How well do first-principles methods describe Rb2SiP4O13 (P-1)?

Volume: calculated: DFT (r2SCAN) 14 Å³/atom | expt.: 13.85 Å³/atom (diffraction)